At the r²SCAN+rVV10 level, Ag₇Te₃Se in Cm, #8 shows a density of 7.63 g/cm³, an energy above competing phases of 45 meV/atom, a cohesive energy of 2.99 eV/atom and a states at Fermi level of 0.39 per eV per atom.

At the r²SCAN+rVV10 level, the (01-15) surface of CdAlBiTe in R3m (remark: may be polar) shows a surface energy of 0.57 J/m2.

According to r²SCAN+rVV10, InSe2 in C2/m has a density of 5.77 g/cm³, an energy above competing phases of 50 meV/atom and a cohesive energy of 3.18 eV/atom.

At the r2SCAN level, chalcopyrite SnZnP₂ in I4̄2d, #122 shows an electron-phonon coupling λ with 0.1 holes per atom in r2SCAN of 0.25, a logarithmic mean energy of the phonons that couple with 0.1 holes per atom in r2SCAN of 16.6 meV, a superconducting temperature by anisotropic theory with 0.1 holes per atom in r2SCAN of 0.0 K and a superconducting temperature with 0.1 holes per atom in r2SCAN of 0.0 K.

At the PBEsol level, V₃Ti₄ in R3̄m, #166 shows a magnetic moment of 0.00 μB/atom.

At the the Boltzmann equation for a metal (r²SCAN, scaled by Ziman's formula, with PBEsol's spin-orbit correction) level, SnPdSe₂ in Pmn2₁, #31 shows a phonon-limited resistivity at 77 K by Ziman's formula in r2SCAN, with any correction for spin-orbit coupling of 8.61 μΩ cm.

According to r2SCAN, Cu₂GeSeS₂ in Cc, #9 has a formation energy of -0.38 eV/atom.

According to r²SCAN+rVV10, pucherite (VBiO₄) has a volume of 13.1 Å³/atom. When it is measured, the volume is 13.51 Å³/atom (diffraction).

At the r2SCAN level, GaBa₃N₃ in P6₃/m, #176 shows an electronic permittivity by r2SCAN of 6.81.

According to r2SCAN, brannerite-type Ti₂ThO₆ has a shear modulus of 69 GPa and a Young's modulus of 182 GPa.

According to r2SCAN, ordered Cd₀.₂Zn₀.₈Se in I4̄m2, #119 has a formation energy of -0.82 eV/atom.

According to the Boltzmann equation for a metal (r²SCAN, scaled by Ziman's formula, with PBEsol's spin-orbit correction), Hf₂Ge in I4/mcm, #140 has a phonon-limited resistivity at 77 K by Ziman's formula of 4.12 μΩ cm.

According to r2SCAN, ZrZn₂O₄ in P4₃22, #95 has a lattice thermal conductivity in its best direction at 300 K by the Boltzmann equation in r2SCAN of 3.91 W/(m K).

According to r2SCAN, the (100) surface of Nb3In in Pm-3n has a work function of 3.92 eV.

According to r2SCAN, ZnY₅S₄ in I4/m, #87 has a density of 4.84 g/cm³, an energy above competing phases of -2 meV/atom, a cohesive energy of 5.29 eV/atom and a states at Fermi level of 0.31 per eV per atom.

According to r²SCAN with independent particles and r²SCANh's gap, at 589 nm, ilmenite-type TiZnO₃ in R3̄, #148 (gap: own, wavelength: 589, thickness: 500) has a refractive index at 589 nm, if that lies below the direct gap of 2.30 and a birefringence at 589 nm, if that lies below the direct gap of 0.170.

At the a calculation of effective masses (r²SCAN on HSE06's structure, without spin-orbit coupling) level, BeZn₃Te₄ in P4̄3m, #215 shows a distance from the electrons' edge to the other spin's of 0.00 eV, an electrons' distance to the next band at their edge of 0.00 eV, a holes' least distance to the next band, among the states near their edge of 0.00 eV, a hole mass in the lightest direction of 0.54 mₑ, a hole mass in the heaviest direction of 0.54 mₑ and a distance from the holes' edge to the other spin's of 0.00 eV.

According to r2SCAN, the (01-15) surface of Hf2ZrCo9 in R-3m has a surface energy of 2.45 J/m2.

According to r²SCAN+rVV10, famatinite Cu3SbS4 in I-42m has a volume of 19.1 Å³/atom. In experiments on it, the volume is 19.49 Å³/atom (diffraction).

At the HSE06 level, CuAu-ordered In₀.₅Al₀.₅As in P4̄m2, #115 shows a calculated band gap of 1.53 eV.

At the r²SCANh level, ordered Cs₀.₅K₀.₅ClO₄ in R3̄m, #166 shows an electronic permittivity of 2.15, a lowest optical vibration at Γ of 32 cm⁻¹ and a highest vibration at Γ, with the longitudinal shift of 1206 cm⁻¹.

At the r²SCAN+rVV10 level, Mg3Nb2O8 in Cmce shows a shear modulus of 61 GPa and a Young's modulus of 155 GPa.

At the r2SCAN level, PbSi₃O₈ in P3₂21, #154 shows a bulk modulus of 35 GPa.

According to r²SCAN+U+rVV10, Cu3MgV4O14 in P1 (remark: the magnetic order is undecided) has a magnetic moment of 0.05 μB/atom.